With r²SCAN+U, we obtain for cubic RuMoF6 (Fm-3m) a V/N of 16.5 Å3/atom. Measurements on W2O5 (phase not stated) find a formation enthalpy of -337.9 kcal/mol (298 K). Calculations on monoclinic W2O5 (C2/c) with DFT (r2SCAN) yield a formation enthalpy of -2.18 eV per atom. Calculations on orthorhombic NaLaTc2O6 (Pmn21) with DFT (r2SCAN) yield a magnetic moment per atom of 0.00 μ_B/atom. Calculations on orthorhombic CoSbO4 (Cmmm) with r²SCAN+U yield a formation enthalpy of -1.42 eV per atom. With DFT (r2SCAN), we obtain for cubic TaNi2Be (Fm-3m) a V/N of 11.9 Å3/atom. Calculations on MnCoB (Pnma) with DFT (r2SCAN) yield a magnetic moment per atom of 1.51 μ_B/atom. Calculations on monoclinic KCr2O4 (P21/m) with r²SCAN+U yield a formation enthalpy of -2.19 eV per atom. With r²SCAN+rVV10, we obtain for trigonal Sr4Zn2Sn3N8 (P-3m1) a constant-volume dP/dT at 300 K calculated with the r2SCAN functional of 4.03 MPa/K. With DFT (PBE), we obtain for trigonal LiCoPdF6 (P-31c) a D_calc of 4.59 g/cc, an energy relative to competing phases of 30 meV/atom, a cohesive energy (E_coh) of 3.74 eV per atom and a DOS(EF) of 0.50 per eV per atom. With r²SCAN+U, we obtain for K2AgMnBr6 (P21/c) a D_calc of 4.06 g/cc and a DOS(EF) of 0.173 per eV per atom. With HSE06 with spin-orbit coupling, we obtain for rhombohedral PbBiSbTe4 (R-3m) a calculated Eg of 0.17 eV. Calculations on orthorhombic Ba3SbI3 (Pmmm) with r²SCAN+rVV10 yield a formation enthalpy of -1.83 eV per atom. Calculations on tetragonal CsBa2Fe2F11 (I4/mmm) with r²SCAN+U yield a maximum local magnetic moment of 4.06 μ_B, a magnetization of 0.00 T and an energy gain of the FM state over the most stable alternative spin configuration of -27 meV per magnetic atom. With r²SCAN+rVV10, we obtain for InCrO3 (Pnma) a formation enthalpy of -2.17 eV per atom. In experiments on ZnWO4 (P2/c), the bulk modulus is 145 GPa (wolframite). With DFT (r2SCAN), we obtain for ZnWO4 (P2/c) a K0 of 161 GPa. With hybrid DFT (HSE06), we obtain for triclinic Sr2Ge3O8 (P-1) a formation enthalpy of -2.20 eV per atom. Calculations on cubic TiBe2Ga (Fm-3m) with DFT (r2SCAN) yield a formation enthalpy of 0.02 eV per atom. With r²SCAN0, we obtain for rhombohedral KAsF6 (R-3m) a calculated Eg (direct) of 9.75 eV, a D_calc of 3.41 g/cc and an energy relative to competing phases of -261 meV/atom. Calculations on cubic MgNiRhGa (F-43m) with DFT (r2SCAN) yield a calculated Eg of 0.00 eV. Calculations on C15 LaOs2 (spin polarization neglected) with DFT (PBE) yield a D_calc of 14.80 g/cc, a cohesive energy (E_coh) of 7.03 eV per atom and a DOS(EF) of 1.22 per eV per atom. Calculations on tetragonal CdAs (P42/mnm) with r²SCAN+rVV10 yield a calculated Eg of 0.19 eV. In experiments on Cs3Mo2I9 (P63/mmc), the volume is 40.18 Å³/atom (diffraction). Calculations on Cs3Mo2I9 (R3m) with r²SCAN+rVV10 yield a V/N of 40.6 Å3/atom. With r²SCAN+rVV10, we obtain for tetragonal CuTeCl (P4122) a K0 of 27 GPa. With r²SCAN+rVV10, we obtain for orthorhombic Li2GeO3 (Cmc21) a formation enthalpy of -2.16 eV per atom. Calculations on CsCrBr3 (I4/mcm) with r²SCAN+U+rVV10 yield a maximum local magnetic moment of 3.63 μ_B, a magnetization of 0.31 T, an abs((N_↑ − N_↓)/(N_↑ + N_↓)) at EF of 100 % and an energy gain of the FM state over the most stable alternative spin configuration of 12 meV per magnetic atom. With r²SCAN+U, we obtain for tetragonal MgMn2Cl6 (P42/mnm) a maximum altermagnetic spin splitting of 0.58 eV and an energy of the lowest non-altermagnetic order relative to the lowest altermagnetic order of 0.9 meV per magnetic atom. With r²SCAN+D4, we obtain for orthorhombic ScTeI (Pmmn) a V/N of 34.2 Å3/atom. With DFT (r2SCAN), we obtain for KNbTe2 (P21/m) a formation enthalpy of -0.77 eV per atom. With hybrid DFT (HSE06), we obtain for triclinic LiCdBO3 (P-1) a calculated Eg (direct) of 4.26 eV. With DFT (PBE), we obtain for tetragonal Sr2NiMoO6 (I4/m) a D_calc of 5.72 g/cc, an energy relative to competing phases of 55 meV/atom and a cohesive energy (E_coh) of 5.52 eV per atom. With DFT (r2SCAN), we obtain for orthorhombic Zr3N3SF (Cmcm) a V/N of 15.2 Å3/atom. Calculations on trigonal LiYTe2 (P3m1) with DFT (PBE) yield a D_calc of 4.60 g/cc, an energy relative to competing phases of 12 meV/atom and a cohesive energy (E_coh) of 3.96 eV per atom.